{"compound": "ordered In0.25Al0.75N", "space_group": "P3m1", "method": "DFT-r2SCAN", "calculated energy gap [eV]": 1.83}
{"compound": "HfNbO4", "space_group": "C2/m", "method": "SevenNet-0+D3(BJ) (machine-learned potential)", "bulk modulus [GPa]": 175}
{"compound": "half-Heusler YPtBi", "system": "+1.6% uniaxial strain along [001], other dimensions held", "method": "MACE-MPA-0+D3(BJ) (machine-learned potential)", "lowest ω_opt(Γ) (< 0 if imaginary) [cm⁻¹]": 117.1}
{"compound": "Rb2ScAgCl6", "space_group": "P4/mmm", "system": "+3% uniaxial strain along [110]", "method": "DFT-PBEsol", "a-axis lattice constant [Å]": 7.443, "unit cell dimension c [Å]": 4.997, "mass per unit volume [g cm⁻³]": 3.220, "average nearest-neighbor distance [Å]": 2.691, "distance from rubidium to the closest atom in its first coordination shell [Å]": 3.601, "distance from rubidium to the furthest atom in its first coordination sphere [Å]": 3.722}
{"compound": "Hf2TiN3", "space_group": "C2/m", "system": "-3% uniaxial strain along [001]", "method": "LAK", "volume per atom [Å³/atom]": 11.0}
{"compound": "fluorite HfH2", "space_group": "Fm-3m", "method": "DFT-PBEsol", "mean density of states in a window of roughly ±0.2 eV centred on E_F [states/eV per atom]": 0.401, "mean magnitude of the group velocity on the Fermi surface [10⁵ m/s]": 2.859}
{"compound": "CdMnZnSe3", "space_group": "Imm2", "method": "PET-OMat-S (machine-learned potential)", "remark": "not the ground state", "lowest ω_opt(Γ) (< 0 if imaginary) [cm⁻¹]": 45.46}
{"compound": "Ba3Mg2CdB3O9F3", "space_group": "R3", "method": "PBE+D3", "calculated direct band gap [eV]": 3.635}
{"compound": "AuMn", "space_group": "Pm-3m", "method": "BLYP", "remark": "not the ground state", "magnetic moment [μ_B/atom]": 2.08}
{"compound": "TiCoIrAl", "space_group": "Pmmm", "method": "DFT-PBEsol", "volume per atom [Å³/atom]": 13.2}
{"compound": "Rb2HfCl6", "space_group": "Fm-3m", "system": "on the lattice of Cs2HfCl6", "method": "DFT-PBEsol", "remark": "without LO-TO splitting", "maximum zone-center phonon frequency (no LO-TO splitting) [cm⁻¹]": 330}
{"compound": "rutile TiO2", "space_group": "P42/mnm", "system": "-0.75% biaxial strain in the (001) plane", "method": "GFN1-xTB (tight binding)", "lowest ω_opt(Γ) (< 0 if imaginary) [cm⁻¹]": -178.7}
{"compound": "tetragonal WSi2", "space_group": "I4/mmm", "method": "WC", "mean density of states in a window of roughly ±0.2 eV centred on E_F [states/eV per atom]": 0.086, "relative energy E_rel (reference: P6222 structure) [meV atom⁻¹]": -67.89}
{"compound": "Hg4SSe2Te", "space_group": "P3m1", "method": "PET-MAD-S 1.6 (machine-learned potential)", "C44 [GPa]": 11.16, "Poisson's ratio (Voigt–Reuss–Hill average)": 0.365, "longitudinal acoustic velocity (polycrystalline average) [km s⁻¹]": 2.851, "S-wave velocity of the polycrystalline material [km s⁻¹]": 1.314, "Debye temperature (elastic) [K]": 141.5}
{"compound": "moganite (SiO2)", "space_group": "C2/c", "system": "-1% uniaxial strain along [001]", "method": "non-SCC DFTB (tight binding)", "volume per atom [Å³/atom]": 12.4, "observed": "unstrained SiO2 (C2/c): volume = 12.67 Å³/atom (298 K, diffraction)"}
{"compound": "EuCo2Si2", "space_group": "I4/mmm", "system": "-1% biaxial strain in the (001) plane", "method": "LDA (VWN)", "maximum local spin moment [μ_B]": 6.534}
{"compound": "Bi2Sb2Se3Te3", "space_group": "Pm", "system": "+3% shear strain between [100] and [010]", "method": "PET-OMAD-S+D3(BJ) (machine-learned potential)", "strain energy [meV atom⁻¹]": 2.097, "τ_shear [GPa]": 0.777}
{"compound": "MnGeO3 ilmenite", "system": "-3.6% uniaxial strain along [0001]", "method": "DFT (LDA)", "maximum local spin moment [μ_B]": 4.329, "observed": "unstrained MnGeO3 (R-3): ordered moment = 4.6 μB (for Mn, 4.2 K, time-of-flight neutron powder diffraction)"}
{"compound": "ordered W0.75Mo0.25S2", "space_group": "Pmm2", "method": "DFT-r2SCAN", "calculated energy gap [eV]": 0.92, "observed": "W0.75Mo0.25S2 (alloy, P63/mmc): optical gap = 1.9 eV (1 layer, reflectance contrast at room temperature)"}
{"compound": "ordered MoS0.75Se1.25", "space_group": "Pm", "system": "+1% uniaxial strain along [100]", "method": "PET-OMAD-S+D3(BJ) (machine-learned potential)", "strain energy [meV atom⁻¹]": 1.018, "uniaxial stress (tension positive) [GPa]": 1.823}
{"compound": "NaSr2LaTi4O12", "space_group": "P-42m", "system": "-0.8% biaxial strain in the (001) plane", "method": "r2SCAN+D3(BJ)", "volume per atom [Å³/atom]": 11.5}
{"compound": "Hg2ZnTe3", "space_group": "C2", "system": "+1% uniaxial strain along [001]", "method": "DFT (LDA)", "calculated direct band gap [eV]": 0.702}
{"compound": "Au2PdPbO4", "space_group": "I-4m2", "method": "DFT-PBE", "mean density of states in a window of roughly ±0.2 eV centred on E_F [states/eV per atom]": 0.356}
{"compound": "NbWSe4", "system": "2D sheet", "method": "DFT-PBEsol", "a-axis lattice constant [Å]": 3.353, "unit-cell edge length b [Å]": 5.801, "average nearest-neighbor distance [Å]": 2.536, "thickness d from the bottommost to the topmost atom [Å]": 3.402}